Computed values

Q: What does DFT (r2SCAN) give for YNi2In4 in I4/mmm, no. 139?
A: The enthalpy of formation is -0.10 eV/atom.

Q: What does DFT (PBEsol) give for CoIr3Sb4Te4 in R3, no. 146 (ε_biax = +1.2% in the (0001) plane)?
A: The volume is 21.6 Å³/atom.

Q: What does DFT (r2SCAN) give for PtAuNi2Si2 in P3m1, no. 156?
A: The density of electronic states g(E) within roughly 0.2 eV on either side of the Fermi level is 0.378 states/eV per atom, the polarization-averaged intraband plasma energy is 5.564 eV, the free-carrier plasma energy in the ab plane is 6.089 eV, the c-axis Drude plasma frequency is 4.330 eV, the directionally averaged resistivity–mean free path product is 11.55 10⁻¹⁶ Ω m² and the product of resistivity and electron mean free path in the ab plane is 10.31 10⁻¹⁶ Ω m².

Q: What does hybrid DFT (HSE06) give for Al3BN2Sb2 in P3m1, no. 156?
A: The computed band gap is 0.00 eV.

Q: What does r2SCAN+SOC give for wurtzite indium(III) antimonide?
A: The volume is 35.2 Å³/atom.
As measured, InSb (F-43m) has a volume of 33.85 Å³/atom (diffraction).

Task: estimate the SevenNet-0 (machine-learned potential) result for CsMgN3O6 in R3.
Answer: volume 14.8 Å³/atom

Q: What does hybrid DFT (HSE06) give for La3AsS2 in Immm, no. 71?
A: The enthalpy of formation is -2.20 eV/atom.

Q: What does DFT (PBEsol) give for Ga3AlP2As2 in R3m (+3% biaxial strain in the (11-20) plane, other dimensions held) (remark: doubtful)?
A: The average high-frequency dielectric constant is 12.04 and the orientationally averaged refractive index in the long-wavelength limit is 3.470.